Task: estimate the MACE-MPA-0 (machine-learned potential) result for C1 Ge1 Pb1 Si1 (space group #156) (remark: without LO-TO splitting).
Answer: top zone-centre optical mode 567 cm^-1

Task: estimate the PET-OMat-S (machine-learned potential) result for Pt3 S2 Se4 (space group #146) (remark: doubtful: it includes the strain energy of another functional's geometry).
Answer: formation energy -0.35 eV atom⁻¹

Q: What does DFT-PBEsol give for Mg2HgZnSe4 (space group Cm)?
A: The lowest zone-center optical phonon frequency (negative if imaginary) is 27.80 cm^-1.

Task: estimate the DFT-PBEsol result for the (10-10) surface of ZrTa2C3 (space group P-3m1) (11.0 Å film).
Answer: work function φ 4.46 eV

Task: estimate the DFT-PBEsol result for a neutral Si-on-Pb antisite (site 1 of 2) in Pb6SiO8 (space group P63mc) (30-atom cell, from the pure elements).
Answer: ΔE$_{f}$ -0.92 eV

Task: estimate the HSE06@PBE result for wurtzite carborundum(11-20) (7.7 Å thick hydrogen-passivated film).
Answer: CBM depth below vacuum 1.70 eV

Q: What does DFT-PBEsol give for a (001) slab of Li$_{2}$PtF$_{6}$ (lithium hexafluoroplatinate(IV)) (space group #136) (9.2 Å slab)?
A: The ionization potential is 6.93 eV.

Task: estimate the DFT-r2SCAN result for Cd replacing Sb (5-fold site) in Cu2 Sb2 Sr1 (space group #67) (substitution level 1/12).
Answer: unit-cell parameter a 6.499 Å, b lattice parameter 6.536 Å, lattice parameter c 10.58 Å, average of the 5 shortest interatomic distances from the doping site 2.730 Å and per-atom volume change ΔV/V$_{0}$ 0.148 %

Task: estimate the DFT-HSE06 result for Cd1 Na1 Sb1(010) (space group #62) (11.8 Å slab).
Answer: CBM depth below vacuum 3.48 eV

Q: What does DFT-PBE give for a (001) slab of Co (cobalt metal) (space group #227) (4.3 Å slab)?
A: The work function φ is 4.25 eV.
In experiments on Co (P63/mmc), the work function is 5 eV (UPS).

Task: estimate the DFT-HSE06 result for Al1 In1 N6 Sc4 (space group #6).
Answer: computed energy gap 1.99 eV

Task: estimate the DFT-PBEsol result for Pd4S (space group P-421c).
Answer: computed energy gap 0.00 eV

Q: What does DFT-PBEsol give for LiF (space group Fm-3m)?
A: The unit-cell parameter a is 4.002 Å.
Experiment gives LiF (Fm-3m) a = 4.01 Å.

Task: estimate the DFT-PBEsol result for In replacing Zn in ordered Mg$_{0.75}$Zn$_{0.25}$S (space group #187) (substitution level 1/4) (remark: doubtful: the moment doesn't fit the electron count, so bands are partly filled on this k-mesh).
Answer: total spin moment m$_{s}$ of the cell 0.553 μ_B and maximum local spin moment 0.155 μ_B

Task: estimate the PBE+D3(BJ) result for the (110) surface of In2Si2O7 (space group C2/m) (15.6 Å film) (remark: doubtful: it includes the strain energy of another functional's geometry).
Answer: γ$_{surf}$ 1.02 J m⁻²

Q: What does DFT-PBE give for Ge1 Si1 W1(110) (space group #107) (9.3 Å slab)?
A: The D(E$_{F}$) is 0.616 states/eV per atom.

Task: estimate the r2SCAN+D4 result for 4H-CdI2 (space group P63mc).
Answer: hole effective mass (harmonic mean over directions) 0.744 m_e

Task: estimate the DFT-r2SCAN result for Al replacing Pb in Mg$_{2}$Pb (dimagnesium plumbide) (space group #225) (25% Al substitution).
Answer: DOS within ~0.4 eV of E$_{F}$ 0.239 states/eV per atom

Q: What does PET-MAD-S 1.6 (machine-learned potential) give for β-plumbous fluoride?
A: The volume per atom is 17.4 A^3/atom.
Experiment gives PbF2 (Fm-3m) a volume of 18.02 Å³/atom (diffraction).

Task: estimate the DFT-r2SCAN result for Ga replacing Mn in MnSe (manganese monoselenide) (space group #166) (substitution level 1/14).
Answer: total spin moment m$_{s}$ of the cell 4 μ_B and maximum local spin moment 4.372 μ_B

Q: What does DFT-PBEsol give for Mo1 Si6 W2(001) (space group #21) (13.3 Å slab)?
A: The work function φ is 4.35 eV.

Task: estimate the DFT-PBEsol result for LiTaO3 (space group Cmcm).
Answer: volume per atom 14.0 A^3/atom
Experiment gives LiTaO3 (R3c) a volume of 10.56 Å³/atom (diffraction).

Q: What does PBE+D4 give for Au1 Na2 (space group #140)?
A: The DOS within ~0.2 eV of E$_{F}$ is 0.301 states/eV per atom.

Task: estimate the r2SCAN+D3(BJ) result for N replacing O (site 3 of 3) in Ge1 O6 Si2 (space group #5) (2.78% N substitution).
Answer: total spin moment m$_{s}$ of the cell 1 μ_B and maximum local spin moment 0.577 μ_B